First-principles data

| crystal | space group | system | measured | functional | enthalpy of formation [eV atom⁻¹] |
|---|---|---|---|---|---|
| FePdSnGeS4 | P21/c, No. 14 | spin-unpolarized | - | r2SCAN+rVV10 | -0.43 |
| Cu2Hg2SiSe5 | C2221, No. 20 | - | - | r2SCAN+rVV10 | -0.26 |
| SrCuMn2O5 | P2/c | - | - | r2SCAN+U | -2.04 |
| ordered Sn0.75Ge0.25Te | R-3m, No. 166 | - | - | r2SCAN+rVV10 | -0.18 |
| ZnScInSe4 | P21/c, No. 14 | - | - | r2SCAN+rVV10 | -1.18 |
| LaCoC | P42/mmc, No. 131 | - | - | r2SCAN | -0.20 |
| ZnAl2SnO6 | Cm, No. 8 | - | - | r2SCAN+rVV10 | -2.59 |
| Cr3Si-type Nb3Al | - | - | formation enthalpy = -77 kJ/mol (powder, 298 K, Knudsen effusion vapour pressure) | PBEsol | -0.18 |
| Zn2ScGaS5 | R3m, No. 160 | - | - | optB86b-vdW | -1.07 |
| Hf5Fe2Cu | P4mm, No. 99 | - | - | r2SCAN | -0.10 |
| Ca2TcSiO6 | P21/c | - | - | HSE06 | -2.58 |
| SrCuScTe3 | Cmcm, No. 63 | - | - | r2SCAN+rVV10 | -1.31 |
| BiScSnO5 | I4/mmm | - | - | r2SCAN+rVV10 | -2.20 |
| CuAl2SbO6 | P1, No. 1 | - | - | r2SCAN+rVV10 | -2.27 |
| Nb5VS8 | Pmna, No. 53 | - | - | r2SCAN | -1.30 |
| Be3WN4 | Pmn21, No. 31 | - | - | r2SCAN | -0.98 |
| Fe10O13(OH)4·4H2O | C2, No. 5 | - | - | r2SCAN+U | -1.40 |
| SrCu2Te2 | P-3m1, No. 164 | - | - | r2SCAN+rVV10 | -0.75 |
| CuNi4Se5 | R3m, No. 160 | - | - | r2SCAN+rVV10 | -0.30 |
| InSnSiSb | Pc | - | - | r2SCAN+rVV10 | -0.02 |
| Li3Sc4Cu4BeGa3 | R3m, No. 160 | - | - | r2SCAN | -0.33 |
| Y3ScP4 | Pm-3m, No. 221 | - | - | r2SCAN | -1.79 |
| Mg2TiO3 | Immm, No. 71 | - | - | r2SCAN+U | -2.81 |
| Fe2Pt5Al | Cmmm | - | - | r2SCAN | -0.53 |